Simulation summary

V<sub>4</sub>ON<sub>3</sub> in Pm-3m, cubic by DFT (PBEsol) → mean density of states in a window of roughly ±0.4 eV centred on E<sub>F</sub> 0.823 states/eV per atom
Co-Cu compound CoCu in P2/m, monoclinic, (001) surface, 18.2 Å thin film by DFT (PBEsol) → average nearest-neighbor distance ⟨d<sub>NN</sub>⟩ 2.412 Å, slab thickness between the outermost nuclei 16.32 Å, minimum interatomic distance 2.363 Å
cadmium mercury telluride (CdHg<sub>4</sub>Te<sub>5</sub>) in R3m, rhombohedral by DFT (PBEsol) → mean atomic volume 34.7 Å³ per atom
Al<sub>2</sub>Ga<sub>2</sub>P<sub>3</sub>As (010) in Cm, monoclinic, 5.9 Å thin film by DFT (PBEsol) → conduction band minimum below the vacuum level 4.99 eV
BiSbI<sub>6</sub> in R3, rhombohedral by PBE+D3(BJ) → elastic stiffness c13 5.97 GPa, elastic stiffness c33 18.70 GPa, elastic stiffness c44 6.10 GPa, Poisson's ratio (Voigt–Reuss–Hill average) 0.254
tantalum boride (Ta<sub>3</sub>B<sub>4</sub>) in Immm, orthorhombic, neutral Ta vacancy (7-fold site), 35 atoms per supercell by DFT (r2SCAN) → mean density of states in a window of roughly ±0.4 eV centred on E<sub>F</sub> 0.192 states/eV per atom
Bi<sub>2</sub>Sb<sub>2</sub>S<sub>3</sub>Te<sub>3</sub> in Cm, monoclinic by PET-OMat-S+D3(BJ) (machine-learned potential) → Voigt–Reuss–Hill shear modulus 17.44 GPa, aggregate Young's modulus Y (VRH) 45.35 GPa, Poisson's ratio (Voigt–Reuss–Hill average) 0.300
PbSe (lead(II) selenide) in Cmcm, orthorhombic, As-on-Se substitution, sublattice concentration 1/12 by DFT (LDA) (remark: doubtful: it includes the strain energy of another functional's geometry) → substitutional energy 1.78 eV
FeB (iron monoboride), slab cut parallel to the (001) plane, thickness of about 7 Å, with substitution of the outermost B by Ga by DFT (PBEsol) → average nearest-neighbor distance ⟨d<sub>NN</sub>⟩ 2.027 Å, out-of-plane distance between the outermost atoms 7.544 Å, nearest-neighbor distance between a substituted site and the rest of the film 2.319 Å
NbZrS2Te2 in P2/m, sheet, 1 layer by DFT (LDA) → work function φ 5.04 eV
Hg2SeTe in P3m1, (11-20) surface, 9.1 Å film by DFT (LDA) → computed E<sub>g</sub> 0.63 eV
PbTe, (001) film, about 10 Å thick by DFT (PBEsol) → a-axis lattice constant 4.546 Å, average nearest-neighbor distance ⟨d<sub>NN</sub>⟩ 3.132 Å, out-of-plane distance between the outermost atoms 6.371 Å
AgTe2Se in I4/mmm, (100) surface, 11.7 Å film by DFT (PBE) → work function φ 5.20 eV
HfO2 in Pca21, (100) surface, 5.3 Å film by DFT (PBE) → average nearest-neighbor distance ⟨d<sub>NN</sub>⟩ 2.000 Å, slab thickness between the outermost nuclei 4.547 Å, minimum interatomic distance 1.983 Å
In (indium) in Fm-3m, cubic, (001) surface, 21.6 Å thin film by DFT (PBEsol) (remark: doubtful) → mean density of states in a window of roughly ±0.2 eV centred on E<sub>F</sub> 0.489 states/eV per atom
lead tin selenide (Pb<sub>2</sub>SnSe<sub>3</sub>) in Immm, orthorhombic, (100) surface, 10.7 Å thin film by DFT (PBEsol) → E<sub>surf</sub> 0.48 J/m^2
As<sub>2</sub>Se<sub>3</sub> (arsenic selenide) in C2/m, monoclinic by PBE+D3(BJ) → a-axis lattice constant 13.24 Å, lattice constant b 3.750 Å, unit-cell edge length c 9.274 Å [experiment: a = 13.37, b = 3.73, c = 9.31 Å (powder, diffraction, on the paper's own axes)]
wulfenite (lead(II) molybdate), (001) surface, 6.0 Å thin film by DFT (PBE) (remark: doubtful: it includes the strain energy of another functional's geometry) → E<sub>surf</sub> 0.19 J/m^2
Ni-Zn-Al compound NiZnAl<sub>4</sub> in I422, tetragonal, (100) surface, 9.1 Å thin film by DFT (LDA) → computed E<sub>g</sub> 0.00 eV
HfTi3C2N2 in Pmm2, neutral Hf vacancy, 32-atom cell, from the pure elements by SCAN (remark: doubtful: it includes the strain energy of another functional's geometry) → defect formation energy 5.59 eV
Si<sub>7</sub>C in P-43m, cubic by DFT (LDA) → mean atomic volume 16.7 Å³ per atom
tungsten molybdenum silicide (WMoSi<sub>4</sub>) in Imma, orthorhombic, (110) surface, 3.9 Å thin film by DFT (PBEsol) → work function φ 4.95 eV
sodium magnesium sulfide (Na<sub>2</sub>MgS<sub>2</sub>) in P-4m2, tetragonal by PBEsol+D3(BJ) → mean atomic volume 23.7 Å³ per atom
Y-Au-Cu compound YAuCu<sub>4</sub> in F-43m, cubic by DFT (PBE) → mean density of states in a window of roughly ±0.4 eV centred on E<sub>F</sub> 0.489 states/eV per atom
LiMg6GaO8 in P4/mmm, Au substituting for Mg (site 2 of 3), 1 in 12 by r2SCAN0 (remark: doubtful) → computed widest band gap in the vicinity of the Fermi level 2.351 eV
Rh-Pt compound RhPt in R-3m, rhombohedral, (10-10) surface, 3.9 Å thin film by DFT (PBE) → mean density of states in a window of roughly ±0.2 eV centred on E<sub>F</sub> 2.087 states/eV per atom
ScSb3Se2Te4 in Pm, sheet, 1 layer by rev-vdW-DF2 (remark: doubtful) → E<sub>vac</sub> − E<sub>VBM</sub> 5.59 eV
Al$_2$AsGaInN$_3$ in Amm2 by PET-OMat-S (machine-learned potential) → mean atomic volume 14.8 Å³ per atom
sodium bismuth zirconium oxide (NaBiZr<sub>2</sub>O<sub>6</sub>) in C2/m, monoclinic by SevenNet-l3i5 (machine-learned potential) → Debye temperature from elastic wave velocities 306.8 K
AlGaNP in R3m, rhombohedral by DFT (PBEsol) → a-axis lattice constant 3.427 Å, unit-cell edge length c 17.89 Å, density 3.881 g cm⁻³, average nearest-neighbor distance ⟨d<sub>NN</sub>⟩ 1.982 Å, minimum interatomic distance 1.800 Å
Al4Sb2AsP in P-42m, Cd substituting for Al, 1 in 16 by DFT (LDA) (remark: doubtful: it includes the strain energy of another functional's geometry) → substitutional energy 1.10 eV
molybdenum tin sulfide (MoSn<sub>2</sub>S<sub>6</sub>) in C2/m, monoclinic, two-dimensional (2D) nanosheet, 2 layers thick by rev-vdW-DF2 → average nearest-neighbor distance ⟨d<sub>NN</sub>⟩ 2.467 Å, out-of-plane distance between the outermost atoms 9.119 Å, average interlayer spacing 5.706 Å